Calculated properties

[PBEsol] LaCeIr2Ga6 (Amm2, orthorhombic), +2% biaxial strain in the (001) plane, other dimensions held (remark: without LO-TO splitting): ω_max(Γ) = 245 1/cm
[HSE06] BaCu2SiS3Se (P1): calculated energy band gap = 2.48 eV
[PBEsol] Ca3La3AlGa2Si3 (C2, monoclinic): electronic DOS in a window of about ±0.4 eV centered on the Fermi energy = 0.578 states/eV per atom, G_VRH = 34.58 GPa, Young's modulus E in the Hill approximation = 86.11 GPa, maximum phonon frequency at Γ (simulation cell) = 336.9 1/cm, ΔE_mix vs. Amm2 CaLaGaSi and Amm2 CaLaAlSi = 0.953 meV/atom, Voigt-Reuss-Hill Poisson ratio ν_VRH = 0.245
[PBEsol] NbVCo10 (C2/m, monoclinic) (remark: doubtful): formation energy = -0.07 eV atom⁻¹
[r2SCAN+SOC] Rb2LaBiTe4 (P2/m, monoclinic): calculated energy band gap = 1.12 eV
[SCAN] Pb2SnS3 (Immm, orthorhombic): atomic volume = 25.7 Å^3/atom
[PBEsol] NbRhSi (F-43m, cubic): calculated energy band gap = 0.43 eV
[HISS] CuAl3 (C2/c, monoclinic): atomic volume = 15.0 Å^3/atom
[HSE06] Cs2Li2SnO4 (C2/m): electron band mass = 0.41 m_e
[HSEsol] CaMg3Se4 (Cm, monoclinic), at 2 GPa: calculated energy band gap = 2.72 eV
[HSE12] delta-AuSn (P6_3/mmc, hexagonal), +1% uniaxial strain along [0001]: atomic volume = 23.0 Å^3/atom [experiment: unstrained AuSn (P63/mmc): volume = 22.35 Å³/atom (diffraction)]
[MACE-MPA-0 (machine-learned potential)] Sn3C2Ge (Imm2): atomic volume = 20.0 Å^3/atom
[r2SCAN+D3(BJ)] CaF2 (Fm-3m, cubic), -1.5% uniaxial strain along [111]: calculated smallest valence-to-conduction band gap at the same k-point = 8.265 eV [experiment: unstrained CaF2 (Fm-3m): smallest direct gap = 12.1 eV (far-UV reflectance)]
[r2SCAN+D4] Cs2AgAs (Cmcm, orthorhombic), +4.5% biaxial strain in the (001) plane: calculated smallest valence-to-conduction band gap at the same k-point = 1.391 eV
[HSE06] Mg3Zn2S5 (R3m), on the lattice of Cd3Zn2S5: calculated energy band gap = 3.34 eV
[PBEsol] CuAg3 (Pm-3m, cubic), on the lattice of PdAg3: electronic DOS in a window of about ±0.2 eV centered on the Fermi energy = 0.273 states/eV per atom, Drude plasma energy ħω_p averaged over directions = 8.337 eV, orientationally averaged ρλ figure of merit = 8.845 10⁻¹⁶ Ω m²
[DD-RSH-CAM] Ga2Al3P2Sb3 (R3m, rhombohedral): calculated smallest valence-to-conduction band gap at the same k-point = 0.896 eV
[SOGGA] ZrCu3S4 (P-43m, cubic): atomic volume = 20.1 Å^3/atom
[r2SCAN+rVV10] Ti2Sn2PtS10 (P-3m1), on the lattice of Zr2Sn2PtS10: mean nearest-neighbour (NN) spacing = 2.500 Å, average Ti-site bond length (6 nearest neighbors) = 2.478 Å
[PBEsol] NiAu5 (Cmmm, orthorhombic) (remark: without LO-TO splitting): ω_max(Γ) = 168 1/cm
[PBEsol] TaNb3N4 (Cmm2, orthorhombic): formation energy = -1.33 eV atom⁻¹
[HSE06] CrSnO2 (P6_3/mmc, hexagonal), +1.5% biaxial strain in the (11-20) plane, other dimensions held: net magnetic moment μ = 0.74 Bohr magnetons per atom
[PET-MAD-S 1.6 (machine-learned potential)] AlLa2Y (I-4m2, tetragonal) (remark: doubtful: the cell is unstable against strain in DFT): G_VRH = 21.43 GPa, Young's modulus E in the Hill approximation = 55.52 GPa, C11 = 63.28 GPa, C12 = 42.53 GPa, C13 = 32.74 GPa, C33 = 64.65 GPa
[r2SCAN] YCuP (P-6m2, hexagonal): atomic volume = 17.5 Å^3/atom